A two-dimensional crystal of PtSnSe₄ (space group P2/m, no. 10) (2-layer) was studied in DFT (LDA), where its valence band maximum below the vacuum level equals 5.69 eV. ZnSr₂N₂ (space group Fmmm, no. 69) was studied in SCAN, where its V/N equals 19.0 A^3/atom. Experiment gives ZnSr2N2 (I4/mmm) a volume of 19.24 Å³/atom (diffraction). The (100) surface of Mg5ZnO6 (space group C2/m) (6.3 Å film) was studied in vdW-DF2, where its conduction band minimum below the vacuum level equals 2.00 eV. A neutral carbon vacancy (next to 4 Ta and 2 V) in TaVC₂ (space group P4/mmm, no. 123) (32 atoms per supercell) was studied in DFT (PBE), where its mean radial displacement of the defect's first coordination shell (positive outward) equals 0.095 Å and its maximum change in position of a host atom equals 0.131 Å. The (112̄0) facet of CuPt-type GaInAs₂ (d_slab = 6.3 Å) was studied in DFT (PBEsol), where its valence band maximum below the vacuum level equals 5.03 eV. Within DFT (PBEsol), a (0001) film of Al2O3 (about 9 Å thick, with In for the outermost Al) is found to have a valence band maximum below the vacuum level of 4.57 eV. MgVAsO6 (space group Cm) was studied in DFT (LDA) (remark: doubtful: it includes the strain energy of another functional's geometry), where its ΔH_f equals -2.24 eV atom⁻¹. A neutral aluminum vacancy in AlInN₂ (space group P3m1, no. 156) (36-atom cell, μ_i = μ_i(pure element)) was studied in DFT (PBE) (remark: doubtful: it includes the strain energy of another functional's geometry), where its defect formation energy equals 8.39 eV. Within DFT (LDA), the (11-20) surface of Au2AgSn (space group P-6m2) (4.2 Å film) is found to have an average nearest-neighbor distance ⟨d_NN⟩ of 2.670 Å, a separation of the film's two opposite outermost atomic planes of 2.280 Å and a minimum interatomic distance of 2.650 Å. Within vdW-DF-cx, a sheet of Hf3S5Se (space group Cm) (2 layers) is found to have a hole conductivity effective mass (directional harmonic mean) of 0.228 m_e. Within HSE06+D3(BJ), the (110) surface of 3C-SiC (space group F-43m) (12.3 Å film, hydrogen-capped) is found to have a calculated direct gap E_g,dir of 2.756 eV. In experiments on bulk SiC (cubic, F-43m), the smallest direct gap is 6.0 eV (300 K). Within DFT (PBEsol), a two-dimensional crystal of Sn₃CdO₄ is found to have a cell length a of 4.203 Å, a cell parameter along the b axis of 7.215 Å and a separation of the outermost nuclei along the surface normal of 2.284 Å. Within DFT (PBEsol), a neutral gallium-on-aluminum antisite (site 4 of 4) in Al₄GaYN₆ (space group Cm, no. 8) (36-atom cell, μ_i = μ_i(pure element)) is found to have a defect formation energy of 1.81 eV. Oxygen replacing nitrogen (next to 4 Ta and 2 W) in W₂VTa₃N₆ (space group Pmm2, no. 25) (16.7% O doping) was studied in SCAN, where its average DOS within approximately ±0.4 eV of the Fermi level equals 0.457 states/eV per atom. A neutral aluminum vacancy in GaAlN₂ (space group P4̄m2, no. 115) (32 atoms per supercell) was studied in DFT (r2SCAN) (remark: doubtful: the cell, or its vacuum, may be too small for this result), where its mean radial displacement of the defect's first coordination shell (positive outward) equals 0.512 Å and its maximum change in position of a host atom equals 0.800 Å. The (100) facet of Ga₂AsCl (space group Pmn2₁, no. 31) (d_slab = 4.0 Å) was studied in DFT (LDA), where its conduction band minimum below the vacuum level equals 4.15 eV. Within DFT (PBE), a neutral beryllium-on-phosphorus antisite in BeK₄PAs (space group R3m, no. 160) (28-atom cell, μ_i = μ_i(pure element)) is found to have a defect formation energy of 4.47 eV. Within DFT (PBE), a sheet of MoTe2 is found to have an E_vac − E_F of 4.53 eV. Within PET-MAD-S 1.6 (machine-learned potential), a neutral zirconium vacancy in AlB2-type zirconium diboride (space group P6/mmm, no. 191) (B-rich limit, 24-atom supercell) is found to have a defect formation energy of 1.85 eV. Within RPBE, the (001) facet of B1 scandium antimonide (d_slab = 11.8 Å) is found to have an average DOS within approximately ±0.2 eV of the Fermi level of 0.169 states/eV per atom. The (112̄0) facet of PbCdSSe (space group R3m, no. 160) (d_slab = 4.1 Å) was studied in HSE06@PBE, where its calculated direct gap E_g,dir equals 2.942 eV. CuCoRu₂ (space group Pmmm, no. 47) was studied in DFT (PBEsol) (remark: doubtful), where its cell length a equals 2.564 Å, its cell parameter along the b axis equals 3.667 Å, its unit cell dimension c equals 5.133 Å, its mass per unit volume equals 11.17 g/cc, its average nearest-neighbor distance ⟨d_NN⟩ equals 2.533 Å and its minimum interatomic distance equals 2.502 Å. The (11-20) surface of HfOTe (space group P3m1) (3.5 Å film) was studied in DFT (r2SCAN), where its conduction band minimum below the vacuum level equals 3.74 eV. The (010) surface of CoCuSi2 (space group Pmc21) (16.9 Å film) was studied in DFT (PBEsol), where its E_vac − E_F equals 4.10 eV.